Computed values

Calculations on ZnIr3Ru2 (P4/mmm) with DFT (r2SCAN) yield a Ru 4d PDOS at EF (states/eV/Ru atom) of 0.80, an Ir 5d PDOS at EF (states/eV/Ir atom) of 0.61 and a Zn 3d PDOS at EF (states/eV/Zn atom) of 0.019.
Calculations on CuPt3Ca3As4 (Pmmm) with DFT (r2SCAN) yield a real part of the dielectric function at 633 nm of 2.4 and an imaginary permittivity ε″ at 633 nm of 12.
With r²SCAN+rVV10, we obtain for C16H16N2O3 (P-1) a H–N nearest-neighbor distance of 1.02 Å, a C–H nearest-neighbor distance of 1.08 Å, a C–O nearest-neighbor distance of 1.24 Å, a C–N nearest-neighbor distance of 1.33 Å and a dNN(C–C) of 1.36 Å.
With r²SCAN+rVV10, we obtain for Tl2Hg2ZrI6 (C2/m) a formation enthalpy of -0.68 eV per atom.
Calculations on Sr2Ni9Ga (Cmmm) with DFT (r2SCAN) yield a mean atomic volume of 14.4 Å3/atom.
Calculations on Au2YSrGe2 (P-3m1) with DFT (r2SCAN) yield a number of electrons in occupied 4d states per Y atom of 1.9, a DOS-weighted average of E − EF over occupied Y 4d states of -2.62 eV, a number of electrons in occupied 5d states per Au atom of 9.6, a DOS-weighted average of E − EF over occupied Au 5d states of -4.93 eV, a number of electrons in occupied 4s states per Ge atom of 1.5 and a DOS-weighted average of E − EF over occupied Ge 4s states of -8.43 eV.
With DFT (r2SCAN), we obtain for HfCrAl5 (P4/mmm) a Cr quadrupolar coupling constant CQ (absolute value) of 1.73 MHz and a maximum chromium nuclear quadrupole resonance (NQR) frequency of 0.867 MHz.
With DFT (r2SCAN), we obtain for AlScGe2 (I4/mmm) a density of states at the Fermi level of 0.30 per eV per atom.
With r²SCAN+rVV10, we obtain for AmCuRb2Cl6 (C2/m) a Cu–Cl nearest-neighbor distance of 2.43 Å, an Am–Cl nearest-neighbor distance of 2.72 Å and a Rb–Cl nearest-neighbor distance of 3.32 Å.
With DFT (r2SCAN), we obtain for Pt5InSn (P4/mmm) an interband part of Im ε(ω) at a photon energy of 0.5 eV of 28, an interband part of Im ε(ω) at a photon energy of 0.75 eV of 24, an interband part of Im ε(ω) at a photon energy of 1 eV of 51, an interband part of Im ε(ω) at a photon energy of 1.25 eV of 56, an interband part of Im ε(ω) at a photon energy of 1.5 eV of 34 and an interband part of Im ε(ω) at a photon energy of 2 eV of 26.
Calculations on Pt6Pd5Sb (Immm) with DFT (r2SCAN) yield a calculated band gap of 0.00 eV.
With hybrid DFT (HSE06), we obtain for C4H10O (P1) a calculated smallest direct band-gap energy Eg,dir of 7.68 eV and a calculated band gap in the presence of spin-orbit coupling of 7.68 eV.
Calculations on Na5PoO6 (C2/m) with DFT (r2SCAN) yield a magnetic moment of 0.08 μ_B/atom.
Calculations on La2Au2Ge3 (Cmcm) with DFT (r2SCAN) yield an interband part of Im ε(ω) at a photon energy of 0.5 eV of 47, an interband part of Im ε(ω) at a photon energy of 0.75 eV of 35, an interband part of Im ε(ω) at a photon energy of 1 eV of 27, an interband part of Im ε(ω) at a photon energy of 1.25 eV of 26, an interband part of Im ε(ω) at a photon energy of 1.5 eV of 24 and an interband part of Im ε(ω) at a photon energy of 2 eV of 24.
With DFT (r2SCAN), we obtain for Co5MgY2B2 (P4/mbm) a mean atomic volume of 12.9 Å3/atom.
Calculations on Al4ScY (F-43m) with DFT (r2SCAN) yield a density of states at the Fermi level of 0.58 per eV per atom.
With r²SCAN shifted to the HSE06 gap, we obtain for ZrLaF7 (P2_1) a n(589 nm) at 11° from the a axis of 1.47, a nb(589 nm) of 1.48 and a n(589 nm) at 24° from c of 1.49.
With hybrid DFT (HSE06), we obtain for PtCoBa2O6 (P-3m1) a max abs(m) in Co atomic spheres of 1.04 μB.
With r²SCAN+rVV10, we obtain for CaSrSb2As2 (Pm) a mean atomic volume of 27.2 Å3/atom.
With r²SCAN+U+rVV10, we obtain for UMnLi2Cl8 (P2/m) an abs(m_spin) on Mn (SOC) of 4.44 μB and an abs(m_spin) on U (SOC) of 1.75 μB.
Calculations on C15H9N3O2 (P-1) with r²SCAN+rVV10 yield an elastic tensor component C45 of -2.1 GPa, an elastic tensor component C46 of -3.0 GPa and an elastic tensor component C56 of 0.9 GPa.
Calculations on GaRuLa (C2/m) with DFT (r2SCAN) yield a ħω_p (intraband, unscreened) of 3.19 eV, a minimum unscreened plasma energy over polarizations of 2.46 eV, a lowest bulk plasmon energy of 13.99 eV, an opaque-surface solar absorptance α_sol of 46 %, a T_vis of a 10 nm film of 24 % and a width of the energy range where the principal components of Re ε differ in sign of 0.00 eV.
With DFT (r2SCAN), we obtain for Al3NiNb2 (P6_3/mmc) a G of 120 GPa, a Young modulus of 292 GPa, a Poisson's coefficient ν of 0.21, a density of 6.09 g/cm^3, a bulk modulus of 169 GPa and an elastic anisotropy index Aᵁ of 0.02.
With DFT (r2SCAN), we obtain for Pt2Pd (I4/mmm) a CIELAB lightness L* of 90, an a* (CIELAB colour) of 0.00, a b* value of 4 and a C* (CIELAB color) of 4.
With DFT (r2SCAN), we obtain for MnMoGe (I4/mmm) a Bader partial charge averaged over Mo sites of 0.41 e, a Bader partial charge averaged over Mn sites of 0.34 e and a Bader partial charge averaged over Ge sites of -0.74 e.
Calculations on La2AuN (Pnma) with r²SCAN+rVV10 yield a La–N nearest-neighbor distance of 2.24 Å and a La–Au nearest-neighbor distance of 3.11 Å.
Calculations on Cr2Al4O9 (P-3c1) with r²SCAN+U yield a formation enthalpy of -3.04 eV per atom.
Calculations on Al2NiMg (Pnma) with DFT (r2SCAN) yield a formation enthalpy of -0.39 eV per atom.
In experiments on C6H2KN3O7 (P21/m), the volume is 11.93 Å³/atom (295 K, diffraction). Calculations on C6H2KN3O7 (P2_1/m) with r²SCAN+rVV10 yield a mean atomic volume of 11.1 Å3/atom.
Calculations on RuTi2B2 (P4/mbm) with DFT (r2SCAN) yield a Ru quadrupolar coupling constant CQ (absolute value) of 126 MHz, a maximum ruthenium nuclear quadrupole resonance (NQR) frequency of 37.8 MHz, a principal component of the electric field gradient at the boron site of 0.06 ×10²¹ V/m², a ηQ(B) of 0.55, a B quadrupolar coupling constant CQ (absolute value) of 0.056 MHz and a maximum boron nuclear quadrupole resonance (NQR) frequency of 0.030 MHz.
Calculations on cubic MnCsCl3 with r²SCAN+U+rVV10 shifted to the HSE06 gap yield a lowest photon energy with direct absorption coefficient α_dir ≥ 10 μm⁻¹ of 5.71 eV, a direct contribution to the absorption coefficient at 589 nm of 0.00 per μm and an ideal solar cell efficiency for a 0.5 μm thick absorber with direct absorption only of 0.0 %.
Calculations on Hf4CAs2N (P-3m1) with DFT (r2SCAN) yield an average volume of hafnium atoms by Bader partitioning of 12.7 Å³, an average volume of carbon atoms by Bader partitioning of 14.9 Å³, an average volume of arsenic atoms by Bader partitioning of 22.9 Å³ and an average volume of nitrogen atoms by Bader partitioning of 13.1 Å³.